DFT results

* Mn2Pt9In (#123): r2SCAN calculated band gap 0.0 eV
* SiPF (#160): r2SCAN+rVV10 shifted to the HSE06 gap refractive index for 589 nm light polarised normal to the c axis 2.56, c-axis refractive index at 589 nm 1.88
* Fr2LiMoF6 (#225): r2SCAN+U DOS effective mass md* of the conduction band 4.1 mₑ, effective density of states in the conduction band at 300 K 2.1e+20 cm^-3, ΔE to next CB (same spin) 0.00 eV, exchange splitting between the conduction band minima of the two spin channels 0.07 eV, valence-band hole effective mass 19 mₑ, effective hole mass for density of states calculations 24 mₑ
* Ca6Al2NF (#225): r2SCAN partial DOS of Ca 3d states at EF per eV and Ca atom 0.51, partial DOS of Al 3p states at EF per eV and Al atom 1.59, partial DOS of N 2p states at EF per eV and N atom 0.018, partial DOS of F 2p states at EF per eV and F atom 0.006
* LaAsS (#62): HSE06 calculated minimum direct band gap 0.72 eV, calculated band-gap energy (incl. SOC) 0.60 eV
* MoIBr3 (C2/m): HSE06 calculated minimum direct band gap 0.70 eV
* Ag7Zn5Sn (#44): r2SCAN formation energy 0.0 eV atom⁻¹
* BaAuAs (#194): r2SCAN+rVV10 elastic stiffness C11 133 GPa, elastic stiffness C12 49.0 GPa, elastic stiffness C13 30.6 GPa, elastic stiffness C33 83.7 GPa, elastic stiffness C44 31.6 GPa
* Nb5Se2S2 (#12): r2SCAN elastic stiffness C46 0.9 GPa
* Hf4MnPd (P4/mmm): r2SCAN reflectivity for light of wavelength 450 nm 48 %, reflectivity for light of wavelength 550 nm 56 %, reflectivity for light of wavelength 633 nm 56 %, reflectivity for light of wavelength 650 nm 56 %
* SrAgSnTe3 (#11): r2SCAN+rVV10 Sn-site Vzz -5.98 ×10²¹ V/m², (Vxx − Vyy)/Vzz at the Sn site 0.19
* BaPtIn (#198): r2SCAN σ_abs/V for a small spherical nanoparticle in water at λ = 400–700 nm 20 μm²/μm³, σ_abs/V for a small spherical nanoparticle in water at λ = 700–1350 nm 9.3 μm²/μm³
* NaTl3Tc2O8 (C2/m): HSE06 max. abs. magnetic moment per Tc atom (within atomic spheres) 0.41 μB
* YSc2N3 (#71): r2SCAN elastic stiffness C11 398 GPa, elastic stiffness C12 101 GPa, elastic stiffness C13 83.3 GPa, elastic stiffness C22 373 GPa, elastic stiffness C23 104 GPa, elastic stiffness C33 399 GPa
* LaMg14Al (#187): r2SCAN partial DOS of La 5d states at EF per eV and La atom 1.94, partial DOS of La 4f states at EF per eV and La atom 0.068, partial DOS of Al 3p states at EF per eV and Al atom 0.83
* Rb2Ni(SO4)2·6H2O (#14): r2SCAN+U bulk modulus K 28 GPa
* Fe7Ir (#139): r2SCAN color coordinate L* 79, colour parameter a* 1, b* 5, C*ab 5
* Ca2In3 (#43): r2SCAN (remark: metallic, and in good metals electrons carry most of the heat) bulk modulus divided by modulus of rigidity 1.64, speed of longitudinal sound waves 3.82 km s⁻¹, transverse speed of sound 2.21 km s⁻¹, Debye-averaged speed of sound 2.46 km s⁻¹, characteristic Debye temperature Θ 240 K, κ_min 0.49 W/m-K
* Ag2SnTeO6 (C2/m), 119Sn Mössbauer spectrum: r2SCAN tin isomer shift referenced to SnO2 or CaSnO3 0.07 mm/s, quadrupole splitting ΔEQ of Sn 0.06 mm/s, Sn-site Vzz -0.71 ×10²¹ V/m², (Vxx − Vyy)/Vzz at the Sn site 0.79
* Ba2YMnTe5 (Cmc21): r2SCAN+rVV10 magnetization M 0.4 μB per atom
* CuMnSnSe4 (#74): r2SCAN nearest-neighbour bond length d(Cu–Se) 2.39 Å, nearest-neighbour bond length d(Mn–Se) 2.60 Å, nearest-neighbour bond length d(Sn–Se) 2.69 Å
* PbLa3VO8 (#63): r2SCAN shifted to the HSE06 gap refractive index na at 589 nm 2.14, refractive index at 589 nm for light polarized along b 2.15, c-axis refractive index at 589 nm 2.16
* Ce2C2Cl (#15): r2SCAN (remark: One compound that might be among its lowest competing phases, Ce18C18Cl11 (from the Materials Project, space group P-1, with 47 atoms in its primitive cell), went uncalculated, so the energy above the hull may be too low) E_hull 0.0 meV atom⁻¹
* CdAsSe2Cl (#12): HSE06 calculated minimum direct band gap 1.54 eV, calculated band-gap energy (incl. SOC) 1.51 eV